Calculations on monoclinic Au3Ag2Sn (C2/m, monoclinic) (-2.4% (001) biaxial strain) with DFT-PBEsol yield a V/N of 17 Å³ per atom.
With DFT-PBE, we obtain for ZrTi5N6 (C2/m) (+1% uniaxial strain along [100]) a V/N of 10 Å³ per atom.
Calculations on monoclinic HfCoNi2Si4 (Pm, monoclinic) with DFT-PBE yield a V/N of 14 Å³ per atom.
With PBE+U, we obtain for CsFeCrF6 (Imma) a V/N of 17 Å³ per atom.
With DFT-PBEsol, we obtain for tetragonal RbScH4 (I-4m2, tetragonal) a V/N of 16 Å³ per atom.
In experiments on Ge2N2O (Cmc21), the volume is 13.68 Å³/atom (diffraction). With DFT-PBE, we obtain for Ge2N2O (Cmc21) a V/N of 14 Å³ per atom.
With MACE-MPA-0 (machine-learned potential), we obtain for tetragonal LaPd2Sb2 (P4/nmm, tetragonal) a V/N of 23 Å³ per atom.
With DFT-PBEsol, we obtain for LiAgF2 (C2/m) a V/N of 12 Å³ per atom.
Calculations on rhombohedral PTaSi2 (R3m, rhombohedral) (pressurized to 8 GPa) with PET-OMAD-S (machine-learned potential) yield a V/N of 14 Å³ per atom.
Calculations on cubic Mo3Ir (Pm-3n, cubic) (-0.75% (110) biaxial strain) with PET-OMat-S (machine-learned potential) yield a V/N of 15 Å³ per atom.
With optB88-vdW, we obtain for Ruddlesden–Popper Ba3Zr2O7 a V/N of 16 Å³ per atom.
Calculations on InAlSb2 (P3m1) (-1.2% biaxial strain in the (0001) plane) with DFT-PBE yield a V/N of 33 Å³ per atom.
Calculations on orthorhombic In3AlSb4 (Pmm2, orthorhombic) with DFT-PBEsol yield a V/N of 33 Å³ per atom.
With DFT-PBEsol, we obtain for tetragonal Pb3ZrTi2O9 (P4mm, tetragonal) (-1% (001) biaxial strain) a V/N of 13 Å³ per atom.
With PET-OMat-S (machine-learned potential), we obtain for Sc2In3Al2N7 (R3m) (+0.5% uniaxial strain along [0001]) a V/N of 11 Å³ per atom.
With rev-vdW-DF2, we obtain for trigonal PbWS3Se (P3m1, trigonal) (pressurized to 3 GPa) a V/N of 20 Å³ per atom.
With GFN1-xTB (tight binding), we obtain for Si3Ge2Sn (P3m1) (+1.5% uniaxial strain along [1-100]) a V/N of 24 Å³ per atom.
With DFT-PBEsol, we obtain for rhombohedral Y3InN4 (R-3m, rhombohedral) a V/N of 14 Å³ per atom.
Calculations on orthorhombic MgCuO2 (Pmc2_1, orthorhombic) with DFT-PBEsol yield a V/N of 12 Å³ per atom.
With PBE+U, we obtain for trigonal Tl2MnNb6O18 (P-3m1, trigonal) a V/N of 15 Å³ per atom.
In experiments on CuGaS2 (I-42d), the volume is 18.75 Å³/atom (diffraction). With CHGNet 0.3.0+D3(BJ) (machine-learned potential), we obtain for chalcopyrite CuGaS2 a V/N of 18 Å³ per atom.
In the lab, unstrained HfO2 (P21/c) shows a volume of 11.53 Å³/atom (diffraction). Calculations on rutile HfO2 (+1% (001) biaxial strain) with PET-MAD-S 1.6+D3(BJ) (machine-learned potential) yield a V/N of 13 Å³ per atom.
Calculations on InAu2N (P4/mmm) with MACE-MPA-0 (machine-learned potential) yield a V/N of 23 Å³ per atom.
Calculations on rhombohedral AgCu3O2 (R-3m, rhombohedral) with DFT-PBEsol yield a V/N of 14 Å³ per atom.
Calculations on rhombohedral HgZnSTe (R3m, rhombohedral) with DFT (LDA) yield a V/N of 25 Å³ per atom.
With PET-MAD-S 1.6 (machine-learned potential), we obtain for rhombohedral Al2PAs (R3m, rhombohedral) (+4.5% (0001) biaxial strain) a V/N of 23 Å³ per atom.
Experimentally, Pt3Sn (Pm-3m) at ambient pressure has a volume of 16.00 Å³/atom (diffraction). Calculations on L12 Pt3Sn (Pm-3m, cubic) (pressurized to 8 GPa) with PET-OMat-S (machine-learned potential) yield a V/N of 16 Å³ per atom.
Calculations on ScFeRh (Imma) (+1.5% biaxial strain in the (001) plane) with PET-OMat-S (machine-learned potential) yield a V/N of 16 Å³ per atom.
Calculations on W6ZnSiSe6 (P-6) with PET-OMAD-S (machine-learned potential) yield a V/N of 18 Å³ per atom.
Calculations on orthorhombic CuGaAsBr (I2_12_12_1, orthorhombic) with PET-OMAD-S+D3(BJ) (machine-learned potential) yield a V/N of 22 Å³ per atom.
Calculations on SnSi3Ge4 (Cm) (+1.6% biaxial strain in the (001) plane) with PET-MAD-S 1.6 (machine-learned potential) yield a V/N of 24 Å³ per atom.
Calculations on cubic AuAlCr4S8 (F-43m, cubic) with DFT-PBE yield a V/N of 18 Å³ per atom.